TiTaRu₂ [Cmmm], substitutional vanadium impurity at the titanium site (site 2 of 2), 1 out of 6 by r2SCAN+D3(BJ) => ΔE_sub 1.4 eV
LaAuIn₅ [P4/mmm], neutral lanthanum-on-indium antisite defect (La(In)) (12-fold site), 28-atom supercell by DFT (r2SCAN) => D(E) averaged from about 0.4 eV below to about 0.4 eV above E_F 0.407 states/eV per atom
YRhPtSi2 [P4/nmm], neutral Y vacancy, 40-atom cell by DFT (r2SCAN) => average outward displacement of the defect's nearest neighbors -0.010 Å, largest displacement magnitude among host-lattice atoms 0.056 Å
WMoS2Te2, Se substituting for S (next to 1 Mo and 2 W) in a sheet, 1 in 12 by PET-OMat-S+D3(BJ) (machine-learned potential) => ΔE_sub 0.5 eV
In₅Ga₂Sb₇ [I4̄m2], substitutional sulfur impurity at the antimony site (S(Sb)) (site 3 of 4), 1 out of 14 by DFT (LDA) => ΔE_sub -0.3 eV
Pt₂SnBi, (001) slab, ~15 Å thick ({10-10} of the parent hexagonal lattice) by DFT (r2SCAN) => electron work function 4.2 eV
KAuCl₄ [P2₁/c] by HSE06@PBE (remark: doubtful) => computed largest gap near E_F 2.749 eV
Ga₅N₄As [R3m], substitutional carbon impurity at the nitrogen site (C(N)) (site 2 of 4), 1 out of 16 by AM05 => D(E) averaged from about 0.4 eV below to about 0.4 eV above E_F 0.070 states/eV per atom
Ag₂CrO₂ [P3̄m1], neutral chromium vacancy (V(Cr)), 35-atom supercell by DFT (r2SCAN) => D(E) averaged from about 0.4 eV below to about 0.4 eV above E_F 0.221 states/eV per atom, spin polarization near the Fermi level 74.55 %, net μ_spin per cell 13.46 μ_B, maximum site-projected spin moment 2.060 μ_B
TiNb3C2N2 [I4/mmm], (100) surface, 6.6 Å film by DFT (r2SCAN) => surface energy per unit area 1.5 J/m2
Cd₅S₃SeTe(100) [Imm2], t_film = 6.4 Å by MACE-MPA-0+D3(BJ) (machine-learned potential) => surface energy per unit area 0.5 J/m2
Zr6PdTe2 [P-62m] by hybrid DFT (HSE06) => D(E) averaged from about 0.2 eV below to about 0.2 eV above E_F 0.398 states/eV per atom
trirutile NiTa₂O₆ by SOGGA => maximum site-projected spin moment 1.539 μ_B [observed: ordered moment = 1.93 μB (tri-rutile, for Ni, 2 K, neutron powder diffraction)]
thortveitite (Sc₂Si₂O₇) [C2/m], substitutional lithium impurity at the silicon site (Li(Si)), 1 out of 6 by PBEsol+U => net μ_spin per cell 3 μ_B, maximum site-projected spin moment 0.595 μ_B
NaCuF3 [Pnma], (001) surface, 10.7 Å film by SOGGA (remark: doubtful: it includes the strain energy of another functional's geometry) => surface energy per unit area 0.3 J/m2
BaAu₂GaAl [Cmme], substitutional platinum impurity at the gold site (Pt(Au)) (5-fold site), 1 out of 12 by DFT (PBEsol) => lattice parameter a 6.554 Å, b-axis lattice constant 6.519 Å, unit-cell parameter c 10.30 Å, average nearest-neighbor distance at the 5-coordinate dopant site 2.553 Å, volume change per atom -0.534 %
Nb4IrRhAl6 [P-3m1] by SCAN (remark: doubtful: it includes the strain energy of another functional's geometry) => formation energy -0.8 eV atom⁻¹
Ta4W5 [I4/mmm], V substituting for W (next to 8 W), 1 in 15 by DFT (PBEsol) => ΔE_sub 0.3 eV
PdNiSb [F-43m], (110) surface, 8.3 Å film by DFT (PBEsol) => electron work function 4.8 eV
SrGeF₆ [R3̄], neutral copper at an interstitial site (Cuᵢ), 32-atom supercell by PBEsol+U => net μ_spin per cell 1 μ_B, maximum site-projected spin moment 0.510 μ_B
Ta₂Ni₃(110) [P4/nmm], t_film = 4.4 Å by DFT (PBEsol) => surface energy per unit area 2.4 J/m2
Pt₂Ni₃Al₅(110) [P4/mmm], t_film = 4.2 Å by DFT (r2SCAN) => surface energy per unit area 1.5 J/m2
Ru2InSn [P4/mmm], neutral Sn vacancy, 32-atom cell by r2SCAN+D3(BJ)-ATM => D(E) averaged from about 0.4 eV below to about 0.4 eV above E_F 0.872 states/eV per atom
CrRh [P4/mmm], substitutional cobalt impurity at the rhodium site (Co(Rh)), 1 out of 16 by MS-PBEl => D(E) averaged from about 0.4 eV below to about 0.4 eV above E_F 0.918 states/eV per atom